First-principles data

formula, symmetry, experiment, method, result
KNaMoS4, "P2_1/m, No. 11", -, r2SCAN+rVV10, formation energy per atom -1.0 eV atom⁻¹
α′-calcium borohydride, -, -, r2SCAN shifted to the HSE06 gap, refractive index perpendicular to the c axis at 589 nm 1.61; refractive index n in the crystallographic c direction at λ = 589 nm 1.62
C10H9O3N2Cl·H2O, "P1, No. 1", -, r2SCAN+rVV10, energy separation ΔE to the next valence band 0.21 eV
Sc2Zr5Al, "Amm2, No. 38", -, r2SCAN meta-GGA, ε_2 at 3 eV excluding the intraband (Drude) term 15; ε_2 at 5 eV excluding the intraband (Drude) term 7.0
KSbF4, "Pmmn, No. 59", -, r2SCAN meta-GGA, per-atom electron population of the occupied F(2p) states 5.7; VBM-referenced center of mass of the occupied F 2p partial DOS -3.46 eV
Ba3Ta2O7, "I4/mmm, No. 139", -, r2SCAN meta-GGA, mean Bader effective charge Q_B of Ba 1.52 e; mean Bader effective charge Q_B of Ta 2.59 e; mean Bader effective charge Q_B of O -1.39 e
C5H6ClN3O, "Pnma, No. 62", "volume 10.77 Å³/atom (293 K, diffraction)", r2SCAN+rVV10, volume 10 A^3/atom
Y2Fe3Ge5, Ibam, -, r2SCAN meta-GGA, volumetric mass density 7.08 g/cm^3
Y2MgRh4Sn3, "P-4m2, No. 115", -, r2SCAN meta-GGA, density of states at the Fermi level 0.56 per eV per atom
Ca3Pd3Al8, "C2/m, No. 12", -, r2SCAN meta-GGA, mean Bader effective charge Q_B of Ca 1.31 e; mean Bader effective charge Q_B of Pd -2.67 e; mean Bader effective charge Q_B of Al 0.51 e
kagome Fe3Sn2, "R-3m, No. 166", -, r2SCAN meta-GGA, Fe 3d partial density of states at the Fermi level per eV per Fe atom 0.61; Sn 5s partial density of states at the Fermi level per eV per Sn atom 0.048; Sn 5p partial density of states at the Fermi level per eV per Sn atom 0.29
Zr2NbMoC4, "R3m, No. 160", -, r2SCAN meta-GGA, Zr 4d partial density of states at the Fermi level per eV per Zr atom 0.21; Nb 4d partial density of states at the Fermi level per eV per Nb atom 0.49; Mo 4d partial density of states at the Fermi level per eV per Mo atom 0.65; C 2p partial density of states at the Fermi level per eV per C atom 0.15
Ac2InCrS6, "P2_1/c, No. 14", -, r2SCAN meta-GGA, mean atoms-in-molecules (AIM) basin volume for In 14.7 Å^3; mean atoms-in-molecules (AIM) basin volume for Cr 10.0 Å^3; mean atoms-in-molecules (AIM) basin volume for Ac 23.7 Å^3; mean atoms-in-molecules (AIM) basin volume for S 26.5 Å^3
Mg5Rh6Sb, "Immm, No. 71", -, r2SCAN meta-GGA, shear elastic modulus 80.8 GPa; modulus of elasticity 203 GPa; negative ratio of transverse to axial strain 0.26; volumetric mass density 7.95 g/cm^3; bulk modulus (K) 140 GPa; universal anisotropic index 0.10
Ti3VIr2, P-3m1, -, r2SCAN meta-GGA, R(450 nm) 59 %; R(550 nm) 60 %; R(633 nm) 60 %; R(650 nm) 59 %
CsKSn2O3, "R-3m, No. 166", -, r2SCAN+rVV10, Cs-site V_zz -17.2 ×10²¹ V/m²; Cs quadrupolar asymmetry parameter η_Q 0.00; Cs quadrupolar coupling constant C_Q (absolute value) 1.43 MHz; highest nuclear quadrupole resonance frequency of cesium 0.306 MHz; K-site V_zz 3.28 ×10²¹ V/m²; K quadrupolar asymmetry parameter η_Q 0.00
YZrNi2, P21/m, -, r2SCAN meta-GGA, shear elastic modulus 30.1 GPa; modulus of elasticity 82.5 GPa; negative ratio of transverse to axial strain 0.37; volumetric mass density 6.78 g/cm^3; bulk modulus (K) 106 GPa; universal anisotropic index 0.49
KSbS2, "C2/c, No. 15", -, r2SCAN+rVV10, mean atoms-in-molecules (AIM) basin volume for K 21.1 Å^3; mean atoms-in-molecules (AIM) basin volume for Sb 27.2 Å^3; mean atoms-in-molecules (AIM) basin volume for S 33.1 Å^3
RbEuCl3, Pnma, -, r2SCAN+rVV10, per-atom electron population of the occupied Rb(4p) states 6.0; VBM-referenced center of mass of the occupied Rb 4p partial DOS -12.74 eV; per-atom electron population of the occupied Eu(5d) states 0.9; VBM-referenced center of mass of the occupied Eu 5d partial DOS -5.67 eV; per-atom electron population of the occupied Eu(4f) states 7.0; VBM-referenced center of mass of the occupied Eu 4f partial DOS -0.11 eV
LaPdSi2, Cmcm, -, r2SCAN meta-GGA, mean atoms-in-molecules (AIM) basin volume for La 21.5 Å^3; mean atoms-in-molecules (AIM) basin volume for Pd 20.4 Å^3; mean atoms-in-molecules (AIM) basin volume for Si 18.5 Å^3
alpha-sodium disilicate, -, -, r2SCAN meta-GGA, mean Bader effective charge Q_B of Na 0.88 e; mean Bader effective charge Q_B of Si 3.33 e; mean Bader effective charge Q_B of O -1.69 e
actinium oxyfluoride, "R-3m, No. 166", -, r2SCAN meta-GGA, per-atom electron population of the occupied Ac(6d) states 1.0; VBM-referenced center of mass of the occupied Ac 6d partial DOS -2.27 eV; per-atom electron population of the occupied Ac(5f) states 0.4; VBM-referenced center of mass of the occupied Ac 5f partial DOS -1.82 eV; per-atom electron population of the occupied O(2p) states 4.7; VBM-referenced center of mass of the occupied O 2p partial DOS -1.03 eV
Ag2NiTi2Se6, "P-31m, No. 162", -, r2SCAN meta-GGA, T_N 54 K; mean-field ordering temperature 67 K; Curie–Weiss temperature 18 K; magnon bandwidth 23 meV; maximum spin-wave velocity 7.0 km s⁻¹
SrPdZnGe2, "I-4m2, No. 119", -, r2SCAN meta-GGA, calculated E_gap 0.0 eV